Calculated properties

gamma-indium monoselenide in R3m, Sn-on-In substitution (site 1 of 2), sublattice concentration 1/14 by PBE+D3(BJ) (remark: doubtful) => substitutional energy 0.89 eV
corundum-type titanium(III) oxide in R-3c by SevenNet-0 (machine-learned potential) => V/N 10.6 A^3/atom; vs expt.: volume = 10.53 Å³/atom (diffraction)
aluminum antimonide, (110) surface slab, approximately 8 Å thick, with Bi on the outermost Sb sites by revPBE => electronic density of states near the Fermi level (within about 0.2 eV) 0.348 states/eV per atom
aluminum tantalate(100) in C2/m, 11.6 Å thick layer by r2SCAN meta-GGA => surface formation energy 1.66 J/m^2
GeSb2SeTe3 in R3m, neutral Te-on-Sb antisite (site 2 of 2), periodic cell with 28 atoms by r2SCAN meta-GGA => electronic density of states near the Fermi level (within about 0.4 eV) 0.354 states/eV per atom
C14 Be2Cr(10-10), 7.3 Å thick layer by vdW-DF-cx (remark: doubtful) => electronic density of states near the Fermi level (within about 0.2 eV) 0.595 states/eV per atom
MnP-type chromium phosphide(100) in Pnma, 7.9 Å thick layer by DFT (PBEsol) (remark: doubtful) => electronic density of states near the Fermi level (within about 0.2 eV) 0.976 states/eV per atom
In6Se5S, sheet by PW91 (remark: doubtful) => ionization energy 6.12 eV
chalcopyrite CuGaSe2 in I-42d, (110) surface, 7.9 Å film by DFT-LDA => surface formation energy 0.59 J/m^2
KBe2BO3F2 in R32 by HSE06@PBE => theoretical widest gap in the density of states around E_F 8.023 eV, theoretical energy gap between occupied and unoccupied states 8.023 eV; vs expt.: optical gap = 9.7 eV (7 K, lowest)
Ti3MoN2(010) in Imm2, 8.3 Å thick layer by DFT (PBEsol) => electronic density of states near the Fermi level (within about 0.2 eV) 0.846 states/eV per atom
MnCo3 in Pm-3m by DFT (PBE) (remark: doubtful: the run may have ended in a false, metastable or unconverged electronic or spin state) => V/N 10.3 A^3/atom
lithium gallate(001) in I4_1/amd, 10.7 Å thick layer by HSE06 hybrid DFT => E_vac − E_CBM 3.50 eV
β-platinum(II) iodide by DFT (PBEsol) => lattice parameter a 6.738 Å, lattice constant b 8.536 Å, c 6.871 Å, crystallographic density D_x 7.808 g/cm³, mean nearest-neighbour distance 2.595 Å, angle between the a and c axes of the conventional cell 104.9 deg; vs expt.: density = 7.65 g/cm³
Li2TaNbO6(11-20) in R-3, 7.8 Å thick layer by HSE06@PBE => ionization energy 8.11 eV
Mg3Zn2O5 in C2/m, Au-on-Zn substitution, sublattice concentration 1/6 by DFT (PBEsol) => theoretical widest gap in the density of states around E_F 0.762 eV, theoretical energy gap between occupied and unoccupied states 0.288 eV
Sn2Sb2SeTe4 in Cm, (010) surface, 6.1 Å film by DFT (PBEsol) => theoretical energy band gap 0.51 eV
CdGePAs(11-20) in R3m, 8.1 Å thick layer by DFT (PBE) => E_vac − E_CBM 4.58 eV
Ta2NbC3 in Immm, (001) surface, 9.5 Å film by DFT (PBE) => theoretical energy band gap 0.00 eV
BiFe2AlO6 in R3, Sn-on-Fe substitution (site 1 of 2), sublattice concentration 1/8 by optB88-vdW (remark: doubtful: it includes the strain energy of another functional's geometry) => substitutional energy 0.49 eV
cubic magnesium germanide(111), 14.7 Å thick layer by rSCAN => ionization energy 3.40 eV
chalcopyrite InGaP2(110), 6.0 Å thick layer by HSE06@PBE => E_vac − E_CBM 4.53 eV
Sc3InN4 in Cmmm, neutral vacancy on the Sc sublattice (site 2 of 2), periodic cell with 32 atoms by HSE03 (remark: doubtful) => theoretical widest gap in the density of states around E_F 0.715 eV, total spin magnetic moment of the cell 3 μB, maximum local spin moment 0.416 μB
HfTiSi2 in R-3m, Nb-on-Ti substitution, sublattice concentration 1/8 by r2SCAN meta-GGA => electronic density of states near the Fermi level (within about 0.4 eV) 0.266 states/eV per atom
KRbSn2O3 in R-3m, In-on-Sn substitution, sublattice concentration 1/8 by DFT (PBEsol) => lattice parameter a 6.075 Å, c 14.64 Å, average of the 3 shortest interatomic distances from the doping site 2.100 Å, ΔV_atom/V_atom 0.859 %
Ge5SiN8 in Pm, Sb substituting for Ge (site 1 of 5), 1 in 10 by WC (remark: doubtful: it includes the strain energy of another functional's geometry) => substitutional energy 3.51 eV
AgCuAl in I4mm, (100) surface, 14.2 Å film by PBE+D3(BJ) (remark: doubtful) => electronic density of states near the Fermi level (within about 0.2 eV) 0.308 states/eV per atom
C49-titanium disilicide, W-on-Ti substitution, x_W = 25% by DFT (PBEsol) => lattice parameter a 3.499 Å, lattice constant b 13.31 Å, c 3.567 Å, average of the 10 shortest interatomic distances from the doping site 2.653 Å, ΔV_atom/V_atom -0.489 %
Hf4ZrTi3S16 in P-3m1, neutral Hf vacancy (site 2 of 2), 24-atom cell by HSE06 hybrid DFT (remark: doubtful: the moment doesn't fit the electron count, so bands are partly filled on this k-mesh) => theoretical energy gap between occupied and unoccupied states 0.000 eV, total spin magnetic moment of the cell 1 μB, maximum local spin moment 0.123 μB
ZrNbBSi(11-20) in R3m, 5.1 Å thick layer by RPBE => electronic density of states near the Fermi level (within about 0.2 eV) 0.674 states/eV per atom
LaPt2Si2 in P4/nmm, Ge-on-Si substitution (4-fold site), x_Ge = 25% by DFT-LDA => electronic density of states near the Fermi level (within about 0.4 eV) 0.517 states/eV per atom
gold(111) in Fm-3m, 14.5 Å thick layer by EAM (force field) => surface formation energy 0.79 J/m^2; vs expt.: Au (Fm-3m): mean surface energy = 1.39 J/m² (polycrystal)